DFT results

At the DFT (LDA) level, ScTi₃N₄ (#65) shows a total magnetic moment per atom of 0.00 μB per atom.
At the DFT (r2SCAN) level, the (112̄) surface plane of Fe₆Ga₂Al (#12) (slab: large) shows an adsorption energy E_ads of O at the r2SCAN level of -1.449 eV.
At the DFT (r2SCAN) level, ThFe₃Al₂ (#65) shows a density ρ of 7.58 g/cm³, a ΔE vs. competing phases of 32 meV/atom, a cohesive energy per atom of 4.75 eV atom⁻¹ and a DOS at the Fermi level of 0.71 per eV per atom.
At the r2SCAN+rVV10 level, Sc5SbTe4 (I4/m) shows a ΔHf of -1.27 eV atom⁻¹.
According to hybrid DFT (HSE06), Ba2Bi2O5 (P21/c) has a theoretical smallest direct gap of 3.00 eV and a theoretical band gap with SOC of 2.81 eV.
At the r2SCANh level, Gd2MoO6 (C2/c) shows an atomic volume of 13.2 Å³/atom.
According to DFT (r2SCAN), the (001) surface plane of LiBa₂ScO₄ (#123) has an electron work function of 1.94 eV.
According to hybrid DFT (HSE06), fergusonite-type NdTaO₄ (remark: 4f levels left out) has a theoretical electronic band gap of 5.68 eV.
At the DFT (r2SCAN) level, PbCu₃O₆ (#65) shows an atomic volume of 10.8 Å³/atom.
According to rev-vdW-DF2, Bi₄As₂Se₃ (#164) has a density ρ of 8.01 g/cm³ and a ΔE vs. competing phases of 26 meV/atom.
At the r2SCAN+rVV10 level, GeSi₂Se₆ (#43) shows a total magnetic moment per atom of 0.00 μB per atom.
At the hybrid DFT (HSE06) level, Ba₂Sr(PO₄)₂ (#166) shows a theoretical electronic band gap of 7.17 eV.
At the r2SCAN0 level, Y₈Sc₇GaO₂₄ (#2) shows a ΔHf of -3.81 eV atom⁻¹.
At the vdW-DF3-opt2 level, Th₂SiI₂ (#164) shows a ΔHf of -1.03 eV atom⁻¹.
According to r2SCAN+rVV10, Sc₂NiGe (#11) has a total magnetic moment per atom of 0.00 μB per atom.
According to the study of doping limits (r2SCAN, against HSE06's band edges), cassiterite (SnO₂) has an n-type dopability limit below the conduction-band minimum (CBM) of -2.52 eV and a p-type doping limit relative to the valence band maximum of 0.58 eV.
According to r2SCAN+U, Na2Mn2Si2O7 (P21/c) has a total magnetic moment per atom of 0.00 μB per atom.
According to r2SCAN+rVV10, GaAlO₃ (#155) has a total magnetic moment per atom of 0.00 μB per atom.
At the r2SCAN+rVV10 level, CaEuN₂ (#12) shows a ΔHf of -1.04 eV atom⁻¹.
According to r2SCAN+D4, As₃Se₄ (#166) has a theoretical electronic band gap of 0.00 eV.
At the hybrid DFT (HSE06) level, M-YNbO₄ shows an atomic volume of 12.2 Å³/atom. When YNbO4 (C2/c) is measured, the volume is 12.22 Å³/atom (diffraction).
According to DFT (r2SCAN), SmScO₃ (#62) has a single-particle level of the hole polaron measured from the VBM of 1.62 eV and a self-trapping energy EST of a hole of 0.37 eV.
At the DFT (r2SCAN) level, Mn₅Al (#65) shows an atomic volume of 13.8 Å³/atom.
According to DFT (r2SCAN), BaS₃ (#113) has an atomic volume of 25.2 Å³/atom. In the lab, BaS3 (P21212) shows a volume of 24.16 Å³/atom (diffraction).
According to DFT (r2SCAN), Ti₆AuGa (#200) has a density ρ of 7.04 g/cm³, a ΔE vs. competing phases of 0 meV/atom, a cohesive energy per atom of 4.66 eV atom⁻¹ and a DOS at the Fermi level of 1.00 per eV per atom.
According to hybrid DFT (HSE06), ZnInAsTe (#160) has a ΔHf of -0.47 eV atom⁻¹.
According to r2SCAN+rVV10, ordered Ga₁.₅Al₀.₅O₃ (#148) has a density ρ of 5.93 g/cm³, a ΔE vs. competing phases of 12 meV/atom and a cohesive energy per atom of 5.43 eV atom⁻¹.
At the r2SCAN+rVV10 level, Ca6Cd2O (C2/m) (remark: the magnetic order is undecided) shows a maximum atomic magnetic moment μ_max of 0.02 μB, a magnetization of 0.04 T and an abs((N_↑ − N_↓)/(N_↑ + N_↓)) at EF of 2 %.
According to r2SCAN, against HSE06's band edges, an antimony atom occupying a silicon lattice site (Sb_Si) in TiSiO₄ (#216) has a position of the defect's donor level below E_CBM of 3.00 eV, an acceptor ionization energy of 2.94 eV and an ionization energy of the deepest defect level, measured from the nearer band edge of 2.92 eV.
According to r2SCAN+rVV10, the (010) surface plane of Ba₄InI₃ (#13) has a γ_surf of 0.33 J/m².
At the DFT (r2SCAN) level, the (001) surface of Ti2GaSb3 (P-4m2) shows a γ_surf of 0.83 J/m².
According to DFT (r2SCAN), kesterite-type Cu₂MgSnSe₄ has a ΔHf of -0.61 eV atom⁻¹.